Simulation summary

At the PW91 level, LiZn [Pm-3m] shows a calculated energy gap of 0.0 eV. According to MACE-MPA-0 (machine-learned potential), chalcopyrite TlCuSe2 (+1.5% isotropic strain within the (001) plane) has an energy difference ΔE with respect to the unstrained lattice of 1.425 meV per atom and a mean in-plane stress (negative in compression) of 0.575 GPa. According to MACE-MPA-0 (machine-learned potential), NbTaLi2O6 [R3] ([11-20]–[0001] shear strain: +2.25%) has an energy difference ΔE with respect to the unstrained lattice of 1.117 meV per atom and a τ_shear of 1.458 GPa. According to DFT (PBE), BiPb2GaO6 [Fm-3m] has a calculated energy gap of 0.0 eV. According to DFT (PBEsol), Co2Sr3O5Cl2 [I4/mmm] (-2% isotropic strain within the (001) plane) has a density of states N(E) averaged over approximately E_F ± 0.4 eV of 0.537 states/eV per atom, a spin polarisation of the electronic states near the Fermi level of -66.55 %, an energy difference ΔE with respect to the unstrained lattice of 7.083 meV per atom and a mean in-plane stress (negative in compression) of -3.793 GPa. According to DFT (r2SCAN), P2S5 [Fdd2] (remark: doubtful) has a harmonic mean of the directional hole effective masses of 1.483 mₑ. At the DFT (PBEsol) level, Nb2PbLi2O7 [I4/mmm] shows an atomic volume of 12 Å3/atom. At the DFT (PBE) level, FePtNi2 [P4mm] shows a free-carrier plasma energy in the c direction of 4.757 eV, a ρ_0λ averaged over transport directions of 6.455 10⁻¹⁶ Ω m², a basal-plane ρλ of 5.169 10⁻¹⁶ Ω m² and a (ρλ)_c of 12.86 10⁻¹⁶ Ω m². At the PET-MAD-S 1.6 (machine-learned potential) level, In5GaN6 [P3m1] (+3% isotropic strain within the (11-20) plane) shows an atomic volume of 15 Å3/atom. At the DFT (PBE) level, MoWSe6 [Cmmm] shows a density of states N(E) averaged over approximately E_F ± 0.4 eV of 0.793 states/eV per atom. At the rigid-ion Morse (force field) level, cuprite (Cu2O) (-1.2% isotropic strain within the (111) plane) (remark: without LO-TO splitting) shows a highest phonon wavenumber at q = 0 (without LO–TO splitting) of 723 cm⁻¹. As measured, unstrained Cu2O (cuprite, Pn-3m) has a highest zone-centre phonon of 605 cm⁻¹ (single crystal, infrared reflectance with Kramers-Kronig transformation). According to PBE+U, Cr3LuB4O12 [R32] has an atomic volume of 10 Å3/atom.